{"compound": "FeCo2Ga", "space_group": "Cmmm, orthorhombic", "system": "(001) plane strained biaxially by +1%", "method": "PBEsol", "atomic volume [Å³ per atom]": 11, "expt.": "unstrained FeCo2Ga (Fm-3m): volume 11.80 Å³/atom (diffraction)"}
{"compound": "TiWO5", "space_group": "Amm2, orthorhombic", "system": "(001) plane strained biaxially by +3.6%", "method": "PET-OMat-S (machine-learned potential)", "atomic volume [Å³ per atom]": 14}
{"compound": "TiWCO", "space_group": "R3m, rhombohedral", "method": "WC", "DOS within ~0.2 eV of E_F [states/eV per atom]": 0.243, "average electron speed at the Fermi level [10⁵ m/s]": 6.176}
{"compound": "tungsten(IV) selenide", "system": "sheet", "method": "PBEsol", "ionisation energy [eV]": 5.2}
{"compound": "indium sulphide", "space_group": "R-3, rhombohedral", "method": "PBE", "atomic volume [Å³ per atom]": 24, "expt.": "In2S3 (R-3c): volume 21.83 Å³/atom (diffraction)"}
{"compound": "HfVO4", "space_group": "Pmn21, orthorhombic", "method": "LDA", "remark": "doubtful", "enthalpy of formation [eV per atom]": -3.3}
{"compound": "CdSiCO", "space_group": "P3m1, trigonal", "method": "MACE-MPA-0 (machine-learned potential)", "lowest q = 0 optical phonon frequency ν_opt (minus sign if imaginary) [cm-1]": -251.0}
{"compound": "Nb3NiSi4", "space_group": "Pm, monoclinic", "method": "PBEsol", "theoretical density [g/cm³]": 6.471, "mean distance to the closest neighbouring atom [angstrom]": 2.414, "unit cell dimension a [angstrom]": 4.954, "length of lattice vector b [angstrom]": 3.713, "lattice parameter c [angstrom]": 6.347, "interaxial angle β in the conventional cell [deg]": 98.64}
{"compound": "ordered VSe0.5Te0.5", "space_group": "C2/m, monoclinic", "method": "MACE-MPA-0 (machine-learned potential)", "remark": "without LO-TO splitting", "highest Γ-point phonon frequency [cm-1]": 229}
{"compound": "ZrMoSeSTe2", "space_group": "P3m1, trigonal", "method": "rev-vdW-DF2", "atomic volume [Å³ per atom]": 24}
{"compound": "ordered In0.5Al0.5As0.5Sb0.5", "space_group": "P3m1, trigonal", "method": "PBE", "remark": "doubtful", "modulus of rigidity (Hill average) [GPa]": 25.41, "Young's modulus (Voigt–Reuss–Hill average) [GPa]": 64.85, "elastic tensor component C11 [GPa]": 85.18, "elastic tensor component C12 [GPa]": 34.85, "elastic tensor component C13 [GPa]": 22.94, "elastic tensor component C33 [GPa]": 102.7}
{"compound": "ordered Hf0.5Zr0.5Si0.5Ge0.5Te4", "system": "sheet, uniaxial strain ε_xx = -1%, x ∥ shortest lattice vector", "method": "optB88-vdW", "orientationally averaged effective hole mass (harmonic average) [m0]": 0.211}
{"compound": "Fe2CoAl", "space_group": "P4/mmm", "method": "PBEsol", "magnetic moment per atom [μB/atom]": 1.4}
{"compound": "hexagonal perovskite rubidium nickel trichloride", "system": "uniaxially strained by +2% along [0001]", "method": "PBEsol", "magnetic moment per atom [μB/atom]": 0.4}
{"compound": "Sc3In2N5", "space_group": "Immm", "method": "PBEsol", "unit cell dimension a [angstrom]": 3.225, "length of lattice vector b [angstrom]": 4.548, "lattice parameter c [angstrom]": 15.98, "theoretical density [g/cm³]": 6.158, "mean distance to the closest neighbouring atom [angstrom]": 2.243}
{"compound": "Al3SbAs2", "space_group": "P3m1", "system": "-3% biaxial strain in the (0001) plane", "method": "PBEsol+D3", "remark": "doubtful: the gap is so narrow that the bands may be inverted", "average electron effective mass [m0]": 0.31}